Simulation summary

crystal, symmetry, case, theory, cell volume per atom [Å3/atom], measured
ScTe, P63/mmc, at 1.5 GPa, HSE06, 24, "ScTe (P63/mmc) at ambient pressure: volume 24.71 Å³/atom (293 K, diffraction)"
Sn2RuIrCa, I-4m2, -, PET-OMAD-S (machine-learned potential), 21, -